{"formula": "calcium molybdate", "sg": "#63", "case": "fixed SrMoO4 cell", "xc": "MN12-SX", "calculated smallest direct gap [eV]": 5.643, "lab value": "unstrained CaMoO4 (tetragonal scheelite, I41/a): band gap 4.5 eV (single crystal, optical absorption)"}
{"formula": "C3Si5Ge8", "sg": "#160", "xc": "r2SCAN", "density [g/cm³]": 4.405, "mean distance to the nearest neighbour [Å]": 2.176, "lattice constant a [Å]": 3.683, "lattice constant c [Å]": 72.94, "mean distance from the C site to its 4 nearest neighbours [Å]": 2.158}
{"formula": "indium bismuthide", "sg": "#129", "case": "+2.25% [100]/[001] shear strain", "xc": "HSEsol", "remark": "doubtful", "density of states within about 0.2 eV of the Fermi level [states/eV per atom]": 0.199}
{"formula": "HfZr3V4Ge4", "sg": "I4mm", "xc": "r2SCAN", "lowest optical phonon at the zone centre (negative if imaginary) [cm⁻¹]": 107.8}
{"formula": "InGa2AsSb2", "sg": "#156", "case": "(10-10) biaxial strain, ε = -3%", "xc": "HSE06", "lowest optical phonon at the zone centre (negative if imaginary) [cm⁻¹]": 33.33}
{"formula": "Au3Cu", "sg": "Pm-3m", "case": "-2% biaxial strain in the (110) plane", "xc": "HSE06", "remark": "doubtful: the k-mesh, or the interpolation on it, may be too coarse", "density of states within about 0.2 eV of the Fermi level [states/eV per atom]": 0.252, "mean Fermi velocity [10⁵ m/s]": 9.980}
{"formula": "Rh2CuAl", "sg": "#225", "xc": "OFR2", "density of states within about 0.2 eV of the Fermi level [states/eV per atom]": 0.962, "mean Fermi velocity [10⁵ m/s]": 3.585}
{"formula": "Mo4Se5Te3", "sg": "P3m1", "xc": "BEEF-vdW", "volume [Å³/atom]": 24}
{"formula": "Zn4SSe2Te", "sg": "Pmm2", "xc": "r2SCAN", "electron effective mass [m_e]": 0.14}
{"formula": "Mg2Sc2Cd3Zn", "sg": "#115", "xc": "HSE06", "calculated band gap [eV]": 0.0}
{"formula": "CdHOBr", "sg": "#186", "case": "(0001) biaxial strain, ε = +3%", "xc": "r2SCAN", "energy relative to the unstrained cell [meV/atom]": 8.655, "mean in-plane stress, positive in tension [GPa]": 2.716}
{"formula": "manganese disilicide", "sg": "#123", "xc": "WC", "formation energy [eV/atom]": -0.4}
{"formula": "WTaMoRu", "sg": "#99", "xc": "SevenNet-l3i5 (machine-learned potential)", "formation energy [eV/atom]": -0.2}
{"formula": "K2CdSnS4", "sg": "#121", "case": "under 6 GPa pressure", "xc": "r2SCAN", "volume [Å³/atom]": 22}
{"formula": "Cd2HgZn2S5", "sg": "#160", "xc": "PBEsol", "formation energy [eV/atom]": -0.6}
{"formula": "TaMnIrAl", "sg": "F-43m", "case": "+0.75% uniaxial strain along [111]", "xc": "HSE06", "lattice constant a [Å]": 6.080, "density [g/cm³]": 13.45, "mean distance to the nearest neighbour [Å]": 2.627, "shortest distance from Ir to its first shell of neighbours [Å]": 2.627, "longest distance from Ir to its first shell of neighbours [Å]": 2.649, "mean transverse strain [%]": -0.166}
{"formula": "AlB2P3", "sg": "P3m1", "case": "at 2.5 GPa", "xc": "PBEsol", "volume [Å³/atom]": 14}
{"formula": "La4S2TeSeH4", "sg": "#12", "case": "(010) biaxial strain, ε = -0.75%", "xc": "HSE06", "calculated smallest direct gap [eV]": 2.840}
{"formula": "BaPtZn2Si", "sg": "#107", "xc": "LDA", "density of states within about 0.2 eV of the Fermi level [states/eV per atom]": 0.418}
{"formula": "GaB2As2Sb", "sg": "I-4m2", "xc": "PBEsol", "remark": "without LO-TO splitting", "highest zone-center phonon [cm-1]": 619}
{"formula": "Au2InSn3", "sg": "#115", "xc": "optB88-vdW", "density of states within about 0.2 eV of the Fermi level [states/eV per atom]": 0.431}
{"formula": "zinc-blende cadmium sulfide", "sg": "#216", "case": "+1.5% [110]/[001] shear strain", "xc": "PBEsol", "energy relative to the unstrained cell [meV/atom]": 0.455, "shear stress [GPa]": 0.392}
{"formula": "Pb2CdO2I2", "sg": "#12", "xc": "LDA (VWN)", "calculated smallest direct gap [eV]": 2.301}
{"formula": "AgInSnO4", "sg": "#82", "xc": "rVV10", "volume [Å³/atom]": 19}